{"compound": "RaCa7W8O32", "space_group": "P1", "method": "r2SCANh", "ΔE_f [eV per atom]": -2.83}
{"compound": "Cs₃N₈Si₂W₂", "space_group": "P4̄m2", "method": "r2SCAN", "ΔE_f [eV per atom]": -0.80}
{"compound": "(001) Ge₂SmTc₂ surface", "space_group": "I4/mmm", "method": "r2SCAN", "workfunction [eV]": 2.58}
{"compound": "Hf₇O₁₆Ti", "space_group": "P1̄", "method": "r2SCAN", "shear modulus of elasticity [GPa]": 97, "Young's modulus [GPa]": 251}
{"compound": "PaPt", "space_group": "Cmcm", "system": "elements: metals", "method": "r2SCAN", "minimum swap energy ΔE_swap over pairs of unlike atoms [eV]": 2.76}
{"compound": "SrTh3CN3", "space_group": "R3m", "system": "(01-18) surface", "method": "r2SCAN", "remark": "on the first side of (01−18), next to C and Th", "E_FS(H₂ dissociation, adjacent fragments, r²SCAN) [eV]": -0.78}
{"compound": "BBa₆Mo₅O₂₃", "space_group": "P1̄", "method": "r2SCAN+U", "remark": "the magnetic order is undecided", "net spin moment [μB per atom]": 0.03}
{"compound": "Al₄O₉Zn₃", "space_group": "R3m", "method": "a calculation of effective masses (r2SCAN on HSE06's structure, without spin-orbit coupling)", "electron density-of-states effective mass [m₀]": 0.42, "valence-band DOS effective mass [m₀]": 4.39, "direction-averaged hole mass [m₀]": 3.08, "minimum interband spacing to the next-higher band over near-edge electron states [eV]": 0.61, "m*_e along the lightest axis [m₀]": 0.38, "electron effective mass in the heaviest direction [m₀]": 0.61}
{"compound": "Al₇N₈Y", "space_group": "Pmc2₁", "method": "r2SCAN", "ΔE_f [eV per atom]": -1.56}
{"compound": "(101̄3) CeO₄Th surface", "space_group": "P3̄m1", "method": "r2SCAN+rVV10", "E_surf [J/m2]": 1.70}
{"compound": "(110) Mg₂Mo₃N₈Ta₂ surface", "space_group": "Cmcm", "method": "r2SCAN", "E_surf [J/m2]": 2.58}
{"compound": "Ca3Nb4O14", "space_group": "R-3m", "method": "r2SCAN", "remark": "the magnetic order is undecided", "maximum local moment m_max [Bohr magnetons]": 0.83, "saturation magnetization [T]": 0.08, "energy gain of the FM state over the most stable alternative spin configuration [meV per magnetic atom]": 0.0}
{"compound": "As₁₃Zr₁₂", "space_group": "P3̄m1", "method": "r2SCAN", "atomic volume [Å³/atom]": 20.8}
{"compound": "lithium niobite (LiNbO₂)", "space_group": "R3m", "method": "r2SCAN", "atomic volume [Å³/atom]": 9.6, "experimental value": "LiNbO2 (P63/mmc): volume 9.66 Å³/atom (diffraction)"}
{"compound": "IrO₆Sr₂V", "space_group": "I4/m", "method": "r2SCAN+U", "E_hull (compound itself excluded from the hull) [meV per atom]": 107}
{"compound": "CsSe₃₀Zr₂₈", "space_group": "Pmm2", "method": "r2SCAN", "mass density [g cm⁻³]": 6.67, "E_hull (compound itself excluded from the hull) [meV per atom]": 17, "cohesive energy [eV per atom]": 5.55, "total density of states (TDOS) at E_F [per eV per atom]": 0.14}
{"compound": "(010) In₁₇Li₃N₁₈ surface", "space_group": "Pm", "method": "r2SCAN", "E_surf [J/m2]": 1.37}
{"compound": "CaYPt", "space_group": "Pnma", "system": "(001) surface", "method": "r2SCAN", "E_surf [J/m2]": 0.78}
{"compound": "AlO₄W", "space_group": "C2/m", "method": "r2SCAN+U", "ΔE_f [eV per atom]": -2.67}
{"compound": "Ga₇K₂P₉Zn₂", "space_group": "Imm2", "method": "HSE06", "theoretical energy band gap [eV]": 1.62}
{"compound": "CuF₃Tl", "space_group": "I4/mcm", "method": "r2SCAN", "atomic volume [Å³/atom]": 14.4}
{"compound": "C₄Hf₅N", "space_group": "R3̄m", "method": "r2SCAN", "net spin moment [μB per atom]": 0.00}
{"compound": "defect chalcopyrite zinc aluminum telluride", "method": "HSE06", "theoretical smallest valence-to-conduction band separation at the same k-point [eV]": 2.55}
{"compound": "AlGeNi₄Zn₂", "space_group": "P4/mmm", "method": "r2SCAN", "mass density [g cm⁻³]": 8.24, "E_hull (compound itself excluded from the hull) [meV per atom]": 21, "cohesive energy [eV per atom]": 3.95, "total density of states (TDOS) at E_F [per eV per atom]": 0.48}
{"compound": "Na₂Ni₃O₇", "space_group": "P1̄", "method": "PBEsol", "net spin moment [μB per atom]": 0.00}
{"compound": "AlBMn₂", "space_group": "P6₃/mmc", "method": "r2SCAN", "ΔE_f [eV per atom]": -0.19}
{"compound": "cubic perovskite strontium stannate", "method": "r2SCAN", "K_0 [GPa]": 167}
{"compound": "(202̄1) Bi₃Pd₂ surface", "space_group": "P6₃/mmc", "method": "r2SCAN", "remark": "perhaps lowered by a distortion", "E_surf [J/m2]": 0.52}
{"compound": "(310) Ni₅Zn₈ surface", "space_group": "I4̄3m", "system": "treated as non-magnetic", "method": "r2SCAN", "E_surf [J/m2]": 1.66}
{"compound": "AcAs₂Cu", "space_group": "Imm2", "method": "r2SCAN+rVV10", "atomic volume [Å³/atom]": 22.4}
{"compound": "(111) CrP₈Ta₆Ti surface", "space_group": "Cmm2", "system": "treated as non-magnetic", "method": "PBEsol", "E_surf [J/m2]": 2.38}
{"compound": "tribarium silicate (Ba₃SiO₅)", "space_group": "I4/mcm", "system": "(211) facet", "method": "r2SCAN", "remark": "may be polar", "E_surf [J/m2]": 0.98}